First-principles data

Compound; Symmetry; System; Method; Remark; Result; measured
orthorhombic BaTiO3; -; +2.4% biaxial strain in the (001) plane; LDA; -; "lattice parameter a 4.017 Å; cell length b 5.722 Å; unit cell dimension c 5.533 Å"; BaTiO3 (Amm2): a = 3.981, b = 5.671, c = 5.69 Å (diffraction, on the paper's own axes)
rhombohedral ZnGeN2; R3m; -; GGA-PBE; -; softest optical mode frequency at q = 0 (negative if unstable) 119.9 cm-1; -
Sn2BiNbO6; R3; sheet, 1 layer; r2SCAN+rVV10; -; hole conductivity effective mass (directional harmonic mean) 2.397 m0; -
trigonal NaLi5; P-3m1; -; PET-MAD-S 1.6 (machine-learned potential); -; E_f 0.03 eV per atom; -
monoclinic Si3Ge2C7; Cm; -; r²SCAN; doubtful: the cell and its end members may not have kept one structure; mixing energy relative to Si5C7 and Ge5C7 in the Cm structure 10.96 meV per atom; -
monoclinic Ge11AsSi4; Cm; short dopant–dopant distance; CHGNet 0.3.0 (machine-learned potential); -; pair interaction energy (negative = attractive) -0.019 eV; -
rhombohedral Sb2SSeTe; R3m; free-standing 2D crystal, 2-layer-thick film; LDA; -; computed band-gap energy 0.30 eV; -
(010) monoclinic ordered In0.5Ga0.5N surface; Cm; 5.0 Å slab; PET-OMat-S (machine-learned potential); -; surface energy per unit area 1.40 J m⁻²; -
tetragonal MgCu2ZrC2; P4/mmm; neutral missing Cu atom (V_Cu), 24-site supercell, all Δμ = 0 relative to the elemental phases; GGA-PBE; -; E_f 1.73 eV; -
(11-20) trigonal Al3As2Sb surface; P3m1; 8.3 Å slab; HSE; -; computed band-gap energy 1.60 eV; -
hexagonal MoVS4; P-6m2; neutral missing S atom (Va_S) (next to 3 V), 24-site supercell, all Δμ = 0 relative to the elemental phases; LDA; doubtful: it includes the strain energy of another functional's geometry; E_f 2.08 eV; -
rhombohedral BiSbTe3; R3m; neutral antisite Sb on the Bi sublattice (Sb_Bi), calculated in a cell of 35 atoms; PBE+D3(BJ); -; "mean radial displacement of the defect's first coordination shell (positive outward) -0.055 Å; greatest distance moved by any host atom 0.079 Å"; -